First-principles data

| Formula | Space group | Case | Functional | Remark | Result | lab value |
|---|---|---|---|---|---|---|
| rocksalt NaCl | - | ε_[111] = -3%, uniaxial | GGA-PBEsol | - | static permittivity 5.7 | unstrained NaCl (halite, Fm-3m): static permittivity 5.9 (at 1 MHz) |
| ZnS | P6_3mc, #186 | under biaxial strain of +1% in the (0001) plane | GGA-PBEsol | - | volume 19.5 Å³/atom | unstrained ZnS (16-layer polytype, P63mc): volume 19.78 Å³/atom (diffraction) |
| Bi2Se2Te | - | 2D form, biaxial strain ε∥ = +1.6% | WC | - | calculated smallest direct gap 1.264 eV | - |
| Zr3N4 | I-43d | - | DFT-LDA | - | volume 15.0 Å³/atom | - |
| Cd3S2Se | P-3m1, #164 | - | PET-OMat-S (machine-learned potential) | - | elastic constant C44 33.42 GPa; Poisson's ratio (Hill average) 0.291; longitudinal speed of sound in a polycrystal 4.240 km/s; transverse speed of sound in a polycrystal 2.301 km/s; elastic Debye temperature 273.7 K | - |
| TaV2MoSe6 | R3 | +2.25% biaxial strain in the (0001) plane, other dimensions held | GGA-PBE | doubtful: the smearing may have much effect on the result | net moment 0.29 μB/atom | - |
| OsNiSr2O6 | P4/mmm, #123 | - | GGA-PBE | - | energy of formation -1.70 eV/atom | - |
| Sb2GeO5 | Cmc2_1, #36 | - | MACE-MPA-0+D3(BJ) (machine-learned potential) | without LO-TO splitting | top optical phonon 801 cm-1 | - |
| cubic perovskite SnPbO3 | - | external pressure of 9 GPa | DFT-LDA | - | mean electron mass 0.23 m_e | - |
| MoNbS4 | P-3m1, #164 | under biaxial strain of +1.6% in the (0001) plane | GFN1-xTB (tight binding) | doubtful: it relaxed to a cell whose proportions differ from the given one's by over 8% | volume 17.4 Å³/atom | - |
| ZrHfSi2O8 | C222, #21 | ε_[100] = +1%, uniaxial | GGA-PBE | without LO-TO splitting | top optical phonon 860 cm-1 | unstrained ZrHfSi2O8 (alloy, I41/amd): highest zone-centre phonon 1014 cm⁻¹ (Raman spectroscopy) |
| V2S3Se | P3m1, #156 | - | MACE-MPA-0 (machine-learned potential) | doubtful: it includes the strain energy of another functional's geometry | energy of formation -0.79 eV/atom | - |
| NiCoTiSi6 | P3m1, #156 | - | GGA-PBE | - | energy of formation -0.38 eV/atom | - |
| PtPdSe2S2 | - | sheet, +1.5% uniaxial strain along a shortest lattice vector | GGA-PBE | - | energy relative to the unstrained cell 1.722 meV/atom; uniaxial stress, positive in tension 0.787 N/m | - |
| rhodochrosite (MnCO3) | R-3c, #167 | - | DFT-LDA | not the ground state | largest spin moment on one atom 4.468 μB | ordered moment 5 μB (calcite, for Mn) |
| NbHfO4 | P-4m2, #115 | - | r²SCAN | doubtful: it includes the strain energy of another functional's geometry | energy of formation -3.16 eV/atom | - |
| TaSi3C2Ge2 | P3m1, #156 | external pressure of 6 GPa | GFN1-xTB (tight binding) | - | density of states within about 0.2 eV of the Fermi level 0.530 states/eV per atom | - |
| GeF2 | Pnma, #62 | ε_[010] = -1.5%, uniaxial | vdW-DF | doubtful | hole mass (harmonic mean over directions) 8.236 m_e | - |
| Ga2CGe | P63/mmc | - | GGA-PBE | - | energy of formation 0.51 eV/atom | - |
| Ni5Sc3B2 | P4/mbm, #127 | - | GGA-PBE | - | volume 12.4 Å³/atom | - |
| NaCrO2 | R-3m, #166 | external pressure of 10 GPa | vdW-DF-cx | - | net moment 0.75 μB/atom | - |
| 10H-SiC | P3m1, #156 | under biaxial strain of +3.6% in the (0001) plane | GGA-PBEsol | without LO-TO splitting | top optical phonon 911 cm-1 | unstrained SiC (3-layer polytype, F-43m): highest zone-centre phonon 795 cm⁻¹ (Raman) |
| ScYO3 | P2/m, #10 | - | HSEsol | - | calculated smallest direct gap 5.446 eV | - |
| HgCd2Te3 | C222, #21 | under biaxial strain of +2% in the (001) plane | PET-OMAD-S (machine-learned potential) | - | energy relative to the unstrained cell 2.815 meV/atom; mean in-plane stress, positive in tension 0.681 GPa | - |